Calculated properties

Q: What does HSE06 give for a neutral Se vacancy (site 5 of 5) in Mg2Cd4SSe5 (Pm) (48-atom cell)?
A: The mean outward displacement of first-shell atoms from the defect site is -0.224 Å and the maximum host-atom displacement is 0.941 Å.

Q: What does WC give for a neutral Zn interstitial in Mg3Y3Ir2Zn (P31m) (27-atom cell)?
A: The electronic density of states near the Fermi level (within about 0.4 eV) is 0.633 states/eV per atom.

Q: What does PBEsol give for the (110) surface of B2PAs (I-42d) (9.8 Å film)?
A: The specific surface energy is 1.93 J/m^2.

Q: What does PET-MAD-S 1.6 (machine-learned potential) give for a neutral Pt vacancy in BaPtBi (P-6m2) (24-atom cell, from the pure elements)?
A: The formation energy E<sub>f</sub> is 0.58 eV.

Q: What does vdW-DF2 give for the (11-20) facet of ordered In<sub>0.25</sub>Al<sub>0.75</sub>P<sub>0.5</sub>Sb<sub>0.5</sub> (R3m, no. 160) (10.5 Å film)?
A: The ionization potential is 5.35 eV.

Task: estimate the r2SCAN result for Zn replacing Ag in PtAg<sub>3</sub> (Pm-3m, no. 221) (1 in 24).
Answer: cell parameter a 4.043 Å, mean dopant–neighbour distance over the 12 closest atoms 2.824 Å and ΔV<sub>atom</sub>/V<sub>atom</sub> -0.665 %

Q: What does PBEsol give for the (010) facet of Cs<sub>2</sub>AgVS<sub>4</sub> (Fddd, no. 70) (10.5 Å film)?
A: The electron affinity is 3.84 eV.

Task: estimate the HSE06 result for a neutral N interstitial in Ru5Rh (P-6m2) (54-atom cell).
Answer: electronic density of states near the Fermi level (within about 0.4 eV) 0.707 states/eV per atom

Q: What does HSE06 give for neutral He in an interstitial position in Cr<sub>2</sub>Ta<sub>2</sub>C<sub>3</sub> (P-1, no. 2) (35-atom cell, from the pure elements) (remark: doubtful: it includes the strain energy of another functional's geometry)?
A: The formation energy E<sub>f</sub> is 3.64 eV.

Task: estimate the HSE06 result for a (001) film of VSiO3 (about 10 Å thick (on the ordered crystal's own axes), with S for the outermost O).
Answer: magnetic moment 0.60 Bohr magnetons per atom

Q: What does HSE06 give for a neutral H interstitial in YSc2PtGa3Ge2 (Amm2) (36-atom cell, from the pure elements) (remark: doubtful: it includes the strain energy of another functional's geometry)?
A: The formation energy E<sub>f</sub> is 0.42 eV.

Q: What does PBEsol give for Hg replacing Al (site 8 of 15) in Co<sub>4</sub>Al<sub>13</sub> (Pnnm, no. 58) (1 in 78)?
A: The energy of substitution is 1.04 eV.

Task: estimate the r2SCAN result for W replacing Si in thortveitite-type In<sub>2</sub>Si<sub>2</sub>O<sub>7</sub> (25% W) (remark: doubtful).
Answer: maximum spin magnetic moment on a single atom 0.867 μ_B

Q: What does PBEsol give for Na<sub>2</sub>LiCoH<sub>6</sub> (Fm-3m, no. 225)?
A: The min. optical phonon freq. at Γ (imag. as negative) is 180.1 cm-1, the ⟨ε<sub>∞</sub>⟩ is 4.264, the zero-frequency electronic refractive index (directional average) is 2.065 and the optical anisotropy Δn (n<sub>e</sub> − n<sub>o</sub>) is 0.000.

Q: What does MACE-MPA-0 (machine-learned potential) give for MnNi<sub>3</sub>Se<sub>4</sub> (P-43m, no. 215)?
A: The Hill shear modulus is 18.92 GPa, the E<sub>Hill</sub> is 49.69 GPa, the C<sub>11</sub> is 67.66 GPa, the C<sub>12</sub> is 32.63 GPa, the C<sub>44</sub> is 19.92 GPa and the ν (Hill average) is 0.313.

Q: What does HISS give for Si replacing Li in ferroelectric LiNbO<sub>3</sub> (R3c, no. 161) (25% Si)?
A: The calculated largest spacing between adjacent energy levels near the Fermi level is 3.307 eV, the calculated energy separation between the highest filled and lowest empty states is 1.869 eV, the net spin magnetic moment per cell is 3 μ_B and the maximum spin magnetic moment on a single atom is 1.191 μ_B.
When undoped LiNbO3 (R3c) is measured, the optical gap is 3.68 eV (direct, stoichiometric composition).

Q: What does PBEsol give for the (11-20) surface of Be2HgZnTe4 (P3m1) (10.4 Å film)?
A: The electron affinity is 3.60 eV.

Task: estimate the HSE06 result for the (010) surface of Y5HfP6 (C2/m) (11.7 Å film).
Answer: electronic density of states near the Fermi level (within about 0.2 eV) 0.181 states/eV per atom

Q: What does PET-MAD-S 1.6 (machine-learned potential) give for ordered Sn<sub>0.2</sub>Ge<sub>0.8</sub>Se<sub>0.5</sub>S<sub>0.1</sub>Te<sub>0.4</sub> (Amm2, no. 38)?
A: The E<sub>f</sub> is -0.13 eV per atom.

Task: estimate the r2SCAN result for ordered In<sub>0.125</sub>Ga<sub>0.875</sub>P<sub>0.25</sub>As<sub>0.75</sub> (Cmm2, no. 35).
Answer: cell parameter a 8.018 Å, unit-cell parameter b 8.019 Å and cell length c 11.33 Å

Q: What does PBEsol+DMFT give for the (100) surface of Ba2CuO3 (Immm) (5.6 Å film)?
A: The largest long-lived d-shell local moment in the paramagnetic state is 0.256 μ_B, the largest instantaneous d-shell moment m<sub>inst</sub> is 0.878 μ_B and the ratio of the quasiparticle effective mass to the band mass is 2.057.

Task: estimate the PBEsol result for ZrFe<sub>6</sub>Ge<sub>6</sub> (P6/mmm, no. 191) (remark: not the ground state).
Answer: V/N 13.0 Å3/atom
As measured, it has a volume of 13.59 Å³/atom (diffraction).

Task: estimate the HISS result for the (100) facet of YNbAsO (P4/nmm, no. 129) (7.9 Å film).
Answer: ionization potential 4.01 eV

Q: What does TASK give for BaSrPbF<sub>6</sub> (Imm2, no. 44)?
A: The average electron effective mass is 1.07 m₀.